Task: estimate the DFT-r2SCAN result for Ta6CP5 [Amm2].
Answer: formation energy from the elements -0.37 eV/atom

Q: What does SOGGA give for SnCo4Mn3 [P4/mmm]?
A: The formation energy from the elements is -0.02 eV/atom.

Task: estimate the SevenNet-0 (machine-learned potential) result for ordered SrZr0.5Ti0.5O3 [P4/mmm].
Answer: formation energy from the elements -3.18 eV/atom

Task: estimate the RPA@r²SCAN result for LiHfRhPb [F-43m].
Answer: formation energy from the elements -0.52 eV/atom

Task: estimate the r²SCAN-L result for Mo4GaSiC2 [P-6m2].
Answer: formation energy from the elements -0.13 eV/atom

Q: What does r²SCAN+D3(BJ) give for Y2OIBr [C2/m]?
A: The formation energy from the elements is -2.51 eV/atom.

Task: estimate the optPBE-vdW result for Lu2ZnSi2 [Immm].
Answer: formation energy from the elements -0.55 eV/atom

Task: estimate the MACE-MPA-0 (machine-learned potential) result for BiSb2Te3 [P-3m1] (remark: doubtful: it includes the strain energy of another functional's geometry).
Answer: formation energy from the elements -0.17 eV/atom

Task: estimate the DFT-r2SCAN result for InCoLa3S7 [P63] (moments aligned ferromagnetically) (remark: doubtful: it includes the strain energy of another functional's geometry).
Answer: formation energy from the elements -1.77 eV/atom

Q: What does TM give for TiVO4 [Pmn21] (remark: doubtful: it includes the strain energy of another functional's geometry)?
A: The formation energy from the elements is -2.71 eV/atom.

Task: estimate the WC result for NiRu2Ti [P4/mmm] (remark: doubtful: it includes the strain energy of another functional's geometry).
Answer: formation energy from the elements -0.30 eV/atom

Task: estimate the DFT-r2SCAN result for Al6SbAs5 [R3].
Answer: formation energy from the elements -0.55 eV/atom

Task: estimate the DFT (LDA) result for Mg3Zn3SeTe5 [P3m1].
Answer: formation energy from the elements -0.54 eV/atom

Task: estimate the DFT-HSE06 result for AgCsF6 [R-3].
Answer: formation energy from the elements -1.29 eV/atom

Q: What does DFT-PBEsol give for Pt4MnNb5 [P4/mmm]?
A: The formation energy from the elements is -0.51 eV/atom.

Q: What does DFT-PBEsol give for Ti2KF7 [Cmmm]?
A: The formation energy from the elements is -3.25 eV/atom.

When AgTi (P4/nmm) is measured, the formation enthalpy is -3.199 kJ/mol (powder, direct synthesis calorimetry).
Q: What does DFT-r2SCAN give for AgTi [R-3m]?
A: The formation energy from the elements is 0.19 eV/atom.

Q: What does RPA@r²SCAN give for V3Ti2N5 [P-6m2] (remark: doubtful: it includes the strain energy of another functional's geometry)?
A: The formation energy from the elements is -1.23 eV/atom.

Q: What does DFT-r2SCAN give for Zn5Pb3S6Te2 [P3m1]?
A: The formation energy from the elements is -0.62 eV/atom.

Task: estimate the RPA@PBEsol result for GaMnIrFe [F-43m] (remark: doubtful: it includes the strain energy of another functional's geometry).
Answer: formation energy from the elements -0.27 eV/atom

Q: What does PET-OMat-S (machine-learned potential) give for Y2Au4In3 [P-3m1]?
A: The formation energy from the elements is -0.60 eV/atom.

Task: estimate the MACE-MPA-0 (machine-learned potential) result for Ga7N3As4 [R3m].
Answer: formation energy from the elements -0.13 eV/atom

Q: What does vdW-DF3-opt2 give for AlGeS3 [P-31m]?
A: The formation energy from the elements is -0.78 eV/atom.

Task: estimate the SCAN result for TlMg7 [P-6m2].
Answer: formation energy from the elements -0.06 eV/atom